Compound & Space group & System & Method & Remark & Result & lab value \\
\hline
ordered Sr0.25Ca0.75O & Pm-3m & +3% equibiaxial strain in (001) & r2SCAN+D3(BJ)-ATM & - & cell volume per atom 15.2 Å³ per atom & - \\
Mg2Mn2SiGe & Imma & - & r2SCAN & not the ground state & mass density 4.212 g cm⁻³; average nearest-neighbor distance 2.580 Å; unit-cell parameter a 5.629 Å; b lattice parameter 5.631 Å; cell parameter along the c axis 12.89 Å; mean bond length at the Si site for 4-fold coordination 2.483 Å & - \\
AlSCl & P3m1 & +1.5% [1-100] uniaxial strain, lateral dimensions fixed & PET-OMAD-S+D3(BJ) (machine-learned potential) & - & frequency of the lowest Γ-point optical mode (negative values denote imaginary frequencies) 65.88 cm^-1 & - \\
Li2HgBr4 & I-42m & under 0.5 GPa & r2SCAN & - & volumetric change -3.548 % & - \\
K2MoO2S2 & C2/c & - & LDA & doubtful: it includes the strain energy of another functional's geometry & enthalpy of formation -1.81 eV atom⁻¹ & - \\
Ti5Fe & P4/mmm & - & r2SCAN & - & frequency of the lowest Γ-point optical mode (negative values denote imaginary frequencies) 98.59 cm^-1 & - \\
Pb2MgSe3 & P-3m1 & - & PET-OMAD-S (machine-learned potential) & - & isotropic shear modulus μ (Hill approximation) 27.25 GPa; VRH Young's modulus 69.24 GPa; stiffness matrix element C11 77.91 GPa; stiffness matrix element C12 29.05 GPa; stiffness matrix element C13 38.01 GPa; stiffness matrix element C33 89.82 GPa & - \\
beta-cristobalite SiO2 & I-42d & -2% uniaxial strain along [110] & r2SCAN & - & theoretical band gap 6.59 eV & unstrained SiO2 (phase not stated): band gap = 9.0 eV (300 K) \\
CuAgCdSiTe4 & I-4 & - & r2SCAN & - & hole conductivity effective mass (directional harmonic mean) 0.206 m0 & - \\
Ba2TiPtO6 & Fm-3m & - & PBEsol & - & compression modulus 182 GPa & - \\
InAl2NAs2 & P3m1 & - & r2SCAN & - & cell volume per atom 20.0 Å³ per atom & - \\
Cr2Pt4NiPd & I4/mmm & - & r2SCAN & - & cell volume per atom 14.2 Å³ per atom & - \\
FrAu2CuSe2 & C2/m & - & HSE06 & - & theoretical min. direct gap 2.404 eV & - \\
tetragonal WO3 & P4/ncc & +3% [110] uniaxial strain, lateral dimensions fixed & r2SCAN & without LO-TO splitting & maximum zone-center phonon frequency (no LO-TO splitting) 1077 cm^-1 & - \\
YInSe3 & P3m1 & - & r2SCAN+rVV10 & - & theoretical min. direct gap 1.013 eV & - \\
Fe3MnB2 & Fmm2 & - & r2SCAN & - & frequency of the lowest Γ-point optical mode (negative values denote imaginary frequencies) -111.6 cm^-1 & - \\
Ti3Ru & Fm-3m & - & BEEF-vdW & - & enthalpy of formation -0.29 eV atom⁻¹ & - \\
IrPt & I4_1/amd & - & r2SCAN & - & DOS within ~0.2 eV of E_F 1.093 states/eV per atom; avg. Fermi velocity v_F 4.613 10⁵ m/s; direction-averaged ω_p 7.318 eV; ω_p (basal plane) 8.092 eV; intraband plasma frequency ω_p (E ∥ c) 5.449 eV; bulk resistivity × MFP, directional mean 5.626 10⁻¹⁶ Ω m² & - \\
ZrCuAl & P6_3/mmc & - & PBEsol & - & compression modulus 126 GPa & - \\
Bi3S3O2 & I4/mmm & +2.4% (001) biaxial strain, out-of-plane dimension fixed & DSH & - & theoretical band gap 0.90 eV & - \\
BaCaZnAs2 & Cmc2_1 & - & PBEsol & - & compression modulus 48 GPa & - \\
Nb2RuCo & P4/mmm & - & PET-OMat-S (machine-learned potential) & - & isotropic shear modulus μ (Hill approximation) 39.25 GPa; VRH Young's modulus 110.5 GPa; stiffness matrix element C11 237.2 GPa; stiffness matrix element C12 152.6 GPa; stiffness matrix element C13 197.0 GPa; stiffness matrix element C33 256.5 GPa & - \\
ordered AlP0.25As0.75 & P-4m2 & +2% equibiaxial strain in (001) & PBEsol & without LO-TO splitting & maximum zone-center phonon frequency (no LO-TO splitting) 411 cm^-1 & - \\
CsPbI3 & I4/mcm & - & r2SCAN & - & enthalpy of formation -1.33 eV atom⁻¹ & CsPbI3 (Pnma): formation enthalpy = -538.9 kJ/mol (solution calorimetry in DMSO) \\